| Crystal | Symmetry | Theory | Remark | ΔEf [eV atom⁻¹] | measured |
|---|---|---|---|---|---|
| Al4Pt2Rh | #166 | HSE06 | doubtful: it includes the strain energy of another functional's geometry | -1.23 | - |
| ZnMg2S2Se | #36 | PET-MAD-S 1.6+D3(BJ) (machine-learned potential) | - | -1.42 | - |
| C54 titanium disilicide | - | r²SCAN+D3(BJ) | - | -0.59 | formation enthalpy -171 kJ/mol (solute-solvent drop calorimetry) |
| Sn3S4Se2 | #12 | rev-vdW-DF2 | - | -0.45 | - |
| Ca2LaSbO6 | P21/c | PBEsol | - | -2.68 | - |
| Li3FrS2 | #164 | PBEsol | - | -0.98 | - |
| ordered InP0.5Sb0.5 | #38 | HSE06 | doubtful: it includes the strain energy of another functional's geometry | 0.05 | - |
| Al3NiPt | #156 | PBEsol | - | -0.80 | - |
| RbKC2O2 | Cmcm | PBEsol | - | -0.86 | - |
| tetragonal tin monoxide | - | r²SCAN+D3(BJ) | - | -1.43 | formation enthalpy -68.4 kcal/mol, or -1.48 eV/atom (single crystal, 298 K) |
| SnTe | Pnma | PET-MAD-S 1.6 (machine-learned potential) | doubtful: it includes the strain energy of another functional's geometry | -0.27 | SnTe (Fm-3m): formation enthalpy -61.3 kJ/mol (298 K) |
| ZnCo3 | #166 | r2SCAN | - | 0.01 | - |
| MoV2Ge2 | #127 | r2SCAN | - | -0.17 | - |
| Ga3N2P | #44 | PBEsol | - | -0.37 | - |
| PbSn2Nb2TiZr3 | #38 | HSE06 | - | -0.30 | - |
| tetragonal yttrium niobate | - | LDA | doubtful: it includes the strain energy of another functional's geometry | -3.55 | - |
| Rh4Co | I4/m | vdW-DF-C09 | doubtful: it includes the strain energy of another functional's geometry | 0.05 | - |
| SnTiZr | #189 | r²SCAN+SOC | doubtful: it includes the strain energy of another functional's geometry | -0.51 | - |
| Tl3AsSe2S | #8 | PBEsol | - | -0.27 | - |
| Tl2HfCl4Br2 | C2/m | rMS-RPBEl | doubtful: it relaxed to a cell whose proportions differ from the given one's by over 8% | -1.38 | - |
| GaIn3Zn4Mg2O12 | #6 | MACE-MPA-0+D3(BJ) (machine-learned potential) | - | -1.84 | - |
| MoW4S6Te4 | #8 | r²SCAN+D3(BJ) | - | -0.63 | - |
| SnCuAg2Se4 | #121 | SevenNet-l3i5 (machine-learned potential) | - | -0.21 | - |
| Rb2BaCd2S4 | C2/m | PET-MAD-S 1.6 (machine-learned potential) | - | -1.40 | - |